Computed values

Formula & Symmetry & System & Method & Remark & Result & experiment \\
\hline
Hf2AlC & R-3m & - & OFR2 & - & volume 16.3 A^3/atom & - \\
monoclinic Ca$_4$ZnCdAs$_4$ & Cm & - & r²SCAN+D3(BJ) & doubtful & average electron effective mass 0.17 mₑ & - \\
rhombohedral barium carbonate & R3m & -1% biaxial strain in the (0001) plane & MACE-MPA-0+D3(BJ) (machine-learned potential) & - & volume 15.5 A^3/atom & unstrained BaCO3 (Pnma): volume 15.19 Å³/atom (diffraction) \\
hexagonal HfTaB$_4$ & P6/mmm & - & TPSS & - & density of states within about 0.2 eV of the Fermi energy 0.216 states/eV per atom & - \\
Sc2OSeF2 & R-3m & on the lattice of Lu2OSeF2 & RS-DDH+SOC & - & calculated E$_g$^dir 2.720 eV & - \\
monoclinic dimagnesium tricarbide & C2/m & +2.4% uniaxial strain along [001] & DD-RSH-CAM & - & calculated band gap 2.41 eV & - \\
hexagonal Hf$_2$SnN & P6$_3$/mmc & on the lattice of Hf2GeN & GGA-PBEsol & - & calculated band gap 0.00 eV & - \\
rhombohedral MgAl$_2$TiO$_6$ & R3 & -3.6% uniaxial strain along [0001], other dimensions held & HSE & - & mean nearest-neighbour (NN) spacing 1.867 Å; shortest Ti nearest-neighbour distance 1.886 Å; longest Ti–X distance (X = first-shell neighbor) 2.018 Å & - \\
Zn2SeTe & P3m1 & - & HSE & - & volume 26.1 A^3/atom & - \\
cubic Rh$_2$CuPb & Fm-3m & - & PET-OMat-S (machine-learned potential) & - & lowest optical phonon frequency at Γ (imaginary shown as negative) 140.4 cm-1 & - \\
orthorhombic Rb$_2$GeAs$_2$ & Ibam & - & AM05 & - & calculated band gap 0.83 eV & - \\
Ag3Co4Si4 & I-43m & - & MS2 & - & formation enthalpy 0.05 eV atom⁻¹ & - \\
InGaAl₂Sb₄ & No. 8 & - & HSE & - & incompressibility 52 GPa & - \\
monoclinic Ba$_2$CaSnSe$_2$S$_2$ & P2/m & - & r²SCAN & - & volume 30.1 A^3/atom & - \\
monoclinic TaNbV$_3$ & Cm & at 3 GPa & SevenNet-0 (machine-learned potential) & without LO-TO splitting & highest optical phonon frequency at Γ 229 cm-1 & - \\
cubic AlB$_3$N$_4$ & P-43m & - & GGA-PBEsol & - & volume 7.0 A^3/atom & - \\